Crystal & Symmetry & System & experiment & Method & Result \\
\hline
MgCaS$_2$ & R$\bar{3}$m & - & - & r2SCAN & bulk modulus 70 GPa \\
Cd$_3$Se$_2$S & P3m1 & - & - & G0W0 from r²SCAN (with r²SCAN's spin-orbit coupling added) & calculated least direct gap by G0W0 with spin-orbit coupling 1.70 eV; calculated excess of the least direct gap over the band gap by G0W0 with spin-orbit coupling 0.00 eV \\
orthorhombic Ni$_2$Si & - & - & formation enthalpy -141 kJ/mol (thermochemical value of Oelsen and Samson-Himmelstjerna) & r2SCAN & energy of formation -0.5 eV/atom \\
cubic Laves phase Pt$_2$Na & - & (111) face & - & r2SCAN & surface energy 1.3 J/m2 \\
rock salt SrSe & - & - & bulk modulus 45 GPa (powder, high-pressure X-ray diffraction) & r2SCAN & bulk modulus 45 GPa \\
Co$_8$Fe & I4/mmm & - & - & r2SCAN & density 8.88 g/cm³; energy above competing phases 44 meV/atom; cohesive energy 4.73 eV/atom; states at Fermi level 0.72 per eV per atom \\
Ga$_5$NiSc & P4/mmm & - & - & r2SCAN & shear modulus 49 GPa; Young's modulus 126 GPa \\
Ga$_3$Ru$_4$Mo & Im$\bar{3}$m & - & - & r2SCAN & bulk modulus 248 GPa \\
CuGeON & Pmc21 & - & - & HSE06 & calculated band gap 2.3 eV \\
AlBa$_3$Sb$_3$ & Cmce & (100) face & - & r2SCAN & surface energy 0.3 J/m2 \\
CdCa$_4$S$_5$ & R3m & - & - & HSE06 & calculated least direct gap 3.02 eV; density 2.40 g/cm³; energy above competing phases 244 meV/atom \\
OsMn & Pm$\bar{3}$m & double counting: fixed, bands: r2scan, kelvin: 600 & - & r²SCAN+DMFT at 600 K with a fixed double counting & magnetic ions' share of the states at the poorer edge of the gap by DMFT, taken as 0 if there is no gap or a wide band sets it 0.00 % \\
LiSrP & P63/mmc & - & - & r²SCAN+rVV10 & volume 22 Å³/atom \\
CoLaO$_3$ & C2/c & (11$\bar{1}$) face & - & r2SCAN & surface energy 1.2 J/m2 \\
Zr8Bi & Cmcm & (010) surface & - & r2SCAN & surface energy 1.4 J/m2 \\
GaHg$_2$AgTe$_4$ & I$\bar{4}$2m & (001) face & - & r²SCAN+rVV10 & ionization energy 5.2 eV \\